Simulation summary

| compound | space group | case | theory | remark | result | measured |
|---|---|---|---|---|---|---|
| NbMo | Cmmm | (010) surface, 4.5 Å film | DFT-PBE | doubtful: it includes the strain energy of another functional's geometry | γ_surf 2.57 J/m^2 | - |
| AlGaIn2Sb4 | Pmm2 | - | DFT-r2SCAN | - | Hill-averaged shear modulus GH 26.93 GPa; isotropic Young's modulus in the Voigt–Reuss–Hill (VRH) scheme 68.55 GPa; Poisson's ratio (Hill) 0.273; hardness (Vickers, empirical estimate) 4.067 GPa; polycrystalline longitudinal elastic wave velocity vl 4.045 km s⁻¹; transverse elastic wave velocity in the polycrystal 2.262 km s⁻¹ | - |
| AlAs5Ga3In2P | P1 | - | rSCAN | doubtful: it includes the strain energy of another functional's geometry | formation energy from the elements -0.46 eV/atom | - |
| HgZn4Se2STe2 | R3m | - | PET-OMAD-S (machine-learned potential) | doubtful: the cell and its end members may not have kept one structure | mixing energy relative to HgZn4Se3Te2 and HgZn4S3Te2 in the R3m structure 3.443 meV per atom | - |
| Sn3GeS8 | P2/m | sheet, 1 layer | PBE+D3(BJ) | - | theoretical band gap Eg 1.17 eV | - |
| BiSbTe3 | - | nanosheet | DFT-HSE06 | - | ionisation energy 5.62 eV | - |
| cuprite-type Ag2O | - | (111) surface plane, thickness t = 8.2 Å | PBE+D3(BJ) | doubtful: it includes the strain energy of another functional's geometry | γ_surf 0.75 J/m^2 | - |
| CsCl-type AlNi | - | (110) surface plane, thickness t = 16.4 Å | DFT-r2SCAN | - | near-Fermi-level density of states (DOS, window half-width ≈ 0.2 eV) 0.482 states/eV per atom | - |
| NbPSe | Immm | - | DFT (LDA) | - | near-Fermi-level density of states (DOS, window half-width ≈ 0.2 eV) 0.478 states/eV per atom | - |
| Hf6NiSb2 | P-62m | - | DFT-PBEsol | - | cell parameter a 7.622 Å; c lattice constant 3.573 Å | a = 7.64, c = 3.641 Å (polycrystal, powder XRD) |
| AgNaSn | P63/mmc | In replacing Sn, substituted fraction x = 1/12 | DFT-PBE | - | substitutional energy 0.03 eV | - |
| HfSe4Ta | P2/m | - | optB88-vdW | - | near-Fermi-level density of states (DOS, window half-width ≈ 0.2 eV) 0.363 states/eV per atom | - |
| CuAu-type As2GaIn | - | Si replacing Ga, substituted fraction x = 1/8 | PET-OMAD-S (machine-learned potential) | - | substitutional energy 0.74 eV | - |
| zinc-blende AlAs | - | (110) surface plane, thickness t = 8.1 Å | BLYP | - | E_vac − E_CBM 3.83 eV | AlAs (F-43m): electron affinity = 3.5 eV (300 K) |
| Ir5NiPd2Si8 | Cm | - | DFT-PBE | - | near-Fermi-level density of states (DOS, window half-width ≈ 0.4 eV) 0.176 states/eV per atom | - |
| GeSiW | I4mm | neutral Si vacancy, 27-atom supercell | DFT (LDA) | - | near-Fermi-level density of states (DOS, window half-width ≈ 0.4 eV) 0.352 states/eV per atom | - |
| HfN2Ti | P4/mmm | (110) surface plane, thickness t = 8.8 Å | DFT (LDA) | - | work function φ 2.76 eV | - |
| Cd4S3Te | Pmm2 | - | Stillinger-Weber (force field) | - | cell volume per atom 26.9 A^3/atom | - |
| Nb4S3Se5 | - | nanosheet | DFT-PBE | doubtful: it includes the strain energy of another functional's geometry | enthalpy of mixing from the two-dimensional end members NbS2 and NbSe2 of the same structure type -6.920 meV per atom | - |
| orthorhombic N2SiZn | Pna21 | Al replacing Si, substituted fraction x = 1/8 | DFT-PBE | doubtful: the moment doesn't fit the electron count, so bands are partly filled on this k-mesh | total spin magnetic moment of the cell 0.856 μB; largest atomic spin magnetic moment 0.063 μB | - |
| BiFeLaO6Sc | R3 | neutral interstitial F atom, 30-atom supercell | DFT-PBEsol | not the ground state | greatest distance moved by any host atom 1.187 Å | - |
| CoNiSi4 | R-3m | Ru substituting for Co, 1 in 4 | DFT-PBE | - | near-Fermi-level density of states (DOS, window half-width ≈ 0.4 eV) 0.231 states/eV per atom | - |
| LiMgO4V | Cmcm | N replacing O (4-fold site), substituted fraction x = 1/16 | DFT-PBE | - | total spin magnetic moment of the cell 0.998 μB; largest atomic spin magnetic moment 0.498 μB | - |
| Cl3K2Na | P-3m1 | Rb replacing K, substituted fraction x = 1/8 | DFT-PBEsol | - | theoretical largest eigenvalue gap in the neighborhood of the Fermi level 4.986 eV; theoretical electronic gap between occupied and empty levels 4.986 eV | - |
| LaOSbZn | P4/nmm | (100) surface plane, thickness t = 6.4 Å | DFT-PBE | - | mean nearest-neighbour (NN) spacing 2.476 Å; z_max − z_min of the slab's atomic positions 4.858 Å; separation of the closest pair of atoms 2.253 Å | - |
| ZnBi | Pbca | (001) surface, 4.2 Å film | DFT-PBE | - | theoretical band gap Eg 0.74 eV | - |
| wurtzite TeZn | - | (11-20) surface plane, thickness t = 4.2 Å | PET-OMAD-S (machine-learned potential) | - | γ_surf 0.26 J/m^2 | TeZn (F-43m): surface energy = 0.56 J/m² ((110) face, fracture energy, fracture experiments) |
| Cd2SSe | P3m1 | (11-20) surface plane, thickness t = 6.4 Å | DFT-PBE | - | E_vac − E_CBM 4.11 eV | - |
| AuCuSn2 | P-3m1 | - | PET-OMat-S (machine-learned potential) | - | Hill-averaged shear modulus GH 27.18 GPa; isotropic Young's modulus in the Voigt–Reuss–Hill (VRH) scheme 72.59 GPa; elastic stiffness coefficient c11 98.04 GPa; elastic stiffness coefficient c12 56.70 GPa; elastic stiffness coefficient c13 54.71 GPa; elastic stiffness coefficient c33 139.5 GPa | - |
| LaLuO3 | P3m1 | (11-20) surface plane, thickness t = 5.6 Å | HSE06@PBE | - | E_vac − E_CBM 1.29 eV | - |
| LaB6 | Pm-3m | (111) surface, 9.5 Å film | RPBE+D3 | - | near-Fermi-level density of states (DOS, window half-width ≈ 0.2 eV) 0.085 states/eV per atom | - |
| Al2BLaRu2 | P4/mmm | - | DFT-PBE | - | near-Fermi-level density of states (DOS, window half-width ≈ 0.4 eV) 0.421 states/eV per atom | - |